r2SCAN predicts that cubic VNi₆Al (#225) (remark: the magnetic order is undecided) has a net magnetization of 0.02 μ_B/atom.

r2SCAN gives BaScP2 (Cmme) a net magnetization of 0.00 μ_B/atom.

r2SCAN gives orthorhombic NbNiGe (#62) a calculated electronic band gap of 0.00 eV.

r2SCAN gives rhombohedral Co₃NiAlSi₃ (#146) a formation energy from the elements of -0.50 eV/atom.

r2SCAN+U+rVV10 gives orthorhombic MnFe₃In₄O₁₂ (#59) a bulk modulus B of 190 GPa.

HSE06+D3 predicts that triclinic CoMoF₇ (#2) (remark: the magnetic order is undecided) has a net magnetization of 0.00 μ_B/atom.

r2SCAN+U gives orthorhombic NiFe₂SiO₆ (#63) a ρ_calc of 4.80 g/cm³.

PBEsol gives a (102̄)-oriented surface of monoclinic YFeCuGe₂ (#11) a vacuum work function of 4.38 eV.

r2SCAN gives rhombohedral Ru₂O₃ (#167) a formation energy from the elements of -0.92 eV/atom.

Experimentally, VC (B1, Fm-3m) has a formation enthalpy of -105.1 kJ/mol (298 K). Experimentally, VC (Fm-3m) has a volume of 9.14 Å³/atom (diffraction). the learned potential PET-OMATPES, at its own relaxed structure and not DFT's predicts that hexagonal VC (#194) has an equilibrium volume predicted by a machine-learned interatomic potential of 9.09 Å3/atom, a formation energy from a machine learning potential at its own optimized geometries of -0.495 eV/atom and a ΔE_MLIP vs. competing phases (all phases MLIP-relaxed) of 76 meV/atom.

r2SCAN gives monoclinic Y₂Ti₂Si₃ (#15) a volume of 18.9 Å3/atom.

r2SCAN gives cubic Mn₂VGa (#225) a ρ_calc of 6.91 g/cm³, an energy relative to competing phases of -42 meV/atom, a cohesive energy (E_coh) of 3.80 eV/atom and a total DOS at the Fermi energy of 0.49 per eV per atom.

r2SCAN+U gives orthorhombic CaCuCoF₇ (#74) a maximum on-site magnetic moment of 2.79 μ_B, a saturation magnetization of 0.00 T and a lowest energy among non-FM spin configurations, referenced to FM of -28 meV per magnetic atom.

r2SCAN+rVV10 gives trigonal Sr₂PtH₂I₂ (#164) a ρ_calc of 5.32 g/cm³, an energy relative to competing phases of 84 meV/atom and a cohesive energy (E_coh) of 3.69 eV/atom.

r2SCAN+U gives MgFeMoO4 (Imma) a G of 70 GPa and a Young's modulus E of 185 GPa.

r2SCAN gives orthorhombic Ag₂PdAl (#51) a ρ_calc of 9.17 g/cm³, an energy relative to competing phases of 39 meV/atom, a cohesive energy (E_coh) of 3.78 eV/atom and a total DOS at the Fermi energy of 0.31 per eV per atom.

r2SCAN predicts that trigonal LiFeTe₂ (#164) has a ρ_calc of 5.63 g/cm³, an energy relative to competing phases of 111 meV/atom, a cohesive energy (E_coh) of 3.10 eV/atom and a total DOS at the Fermi energy of 0.15 per eV per atom.

r2SCAN gives tetragonal V₄O₅ (#87) a maximum on-site magnetic moment of 1.69 μ_B, a saturation magnetization of 0.00 T and a lowest energy among non-FM spin configurations, referenced to FM of -282 meV per magnetic atom.

r2SCAN predicts that tetragonal HfPdAuAl (#131) (non-spin-polarized) has a bulk modulus B of 164 GPa.

HSE06 predicts that trigonal K₂Na₄PI₃ (#164) has a calculated electronic band gap of 1.07 eV.

r2SCAN predicts that monoclinic Nd₄Cu₅O₁₁ (#12) (remark: 4f levels left out) has a calculated electronic band gap of 0.62 eV.

HSEsol predicts that rhombohedral RbPt₂S₃ (#166) has a calculated electronic band gap of 2.21 eV.

AFQMC on cohesion (against r2SCAN) predicts that triclinic Mg₂TiNbO₅N (#1) has an AFQMC correction to the cohesive energy of -0.04 eV/atom.

r2SCAN+rVV10 predicts that orthorhombic SrBr₂Cl₄ (#64) has a bulk modulus B of 24 GPa.

r2SCAN+rVV10 gives rhombohedral In₂Ge₃Sb₂ (#166) a ρ_calc of 6.07 g/cm³, an energy relative to competing phases of 205 meV/atom, a cohesive energy (E_coh) of 3.20 eV/atom and a total DOS at the Fermi energy of 0.28 per eV per atom.

r2SCAN predicts that tetragonal SrNbVO₆ (#123) has a ρ_calc of 4.76 g/cm³, an energy relative to competing phases of 146 meV/atom and a cohesive energy (E_coh) of 6.17 eV/atom.

r2SCAN predicts that orthorhombic CoPb (#71) has a formation energy from the elements of 0.14 eV/atom.

r2SCAN gives triclinic RbNiO₂ (#2) a calculated Eg^dir of 1.32 eV.

r2SCAN predicts that rhombohedral LiAl(CO₃)₂ (#148) has a G of 59 GPa and a Young's modulus E of 144 GPa.

r2SCAN predicts that trigonal AuAl₅Si₄ (#143) has a volume of 18.6 Å3/atom.

r2SCAN gives tetragonal Ba₃Fe₄Zn₂As₄P₂ (#139) a volume of 21.3 Å3/atom.

r2SCAN gives Hf2Ti2Pd (I4/mmm) a net magnetization of 0.00 μ_B/atom.